Simulation summary

| Formula | Symmetry | System | Theory | Remark | Result | experiment |
|---|---|---|---|---|---|---|
| FrRbSb3 | Fmmm | neutral Sb vacancy (site 1 of 2), 30-atom cell | HSE | - | calculated energy of the lowest unoccupied state relative to the highest occupied state 0.000 eV | - |
| TlNiGaF6 | P312, trigonal | - | HSE | - | lattice parameter a 5.262 angstrom; c 6.181 angstrom | - |
| V3Cr5 | Im-3m, cubic | - | r²SCAN | - | ΔH_f 0.09 eV/atom | - |
| HfTiCu | P4/mmm, tetragonal | Zr-for-Hf substitution, substituted fraction x = 1/8 | r2SCAN+D3(BJ)-ATM | - | density of states N(E) averaged over approximately E_F ± 0.4 eV 0.648 states/eV per atom | - |
| ZrTiSn | I4/mmm | - | GAM | doubtful | magnetic moment 0.00 μB per atom | - |
| Zr3Pd2Al | P4/mmm | Y substituting for Zr (next to 4 Al, 4 Pd and 4 Zr), 1 in 12 | GGA-PBEsol | - | substitution energy 0.29 eV | - |
| ordered Mg0.5Hg0.5Te | Pmn21, orthorhombic | - | DFT-LDA | doubtful: it includes the strain energy of another functional's geometry | ΔH_f -0.48 eV/atom | - |
| WFe2Al(110) surface | P4/mmm, tetragonal | d_slab = 4.0 Å | r²SCAN | - | average nearest-neighbor distance ⟨d_NN⟩ 2.480 angstrom; extent of the slab's atomic coordinates along the surface normal 2.959 angstrom; min. internuclear distance 2.464 angstrom | - |
| enargite-type Cu3PSe4 | - | - | BEEF-vdW | doubtful | calculated largest gap near E_F 0.256 eV | band gap 1.35 eV (optical band gap) |
| Co4Ni5(100) surface | I4/mmm, tetragonal | d_slab = 11.0 Å | r²SCAN | - | average nearest-neighbor distance ⟨d_NN⟩ 2.397 angstrom; extent of the slab's atomic coordinates along the surface normal 9.728 angstrom; min. internuclear distance 2.307 angstrom | - |
| TiMoAl2(010) surface | Imm2, orthorhombic | d_slab = 8.4 Å | HSE | - | work function φ 4.27 eV | - |
| Zr8Ga4CN3 | P-3m1, trigonal | neutral Zr monovacancy (site 1 of 4), supercell size: 48 atoms, reference: pure elements | GGA-PBEsol | - | formation enthalpy 5.62 eV | - |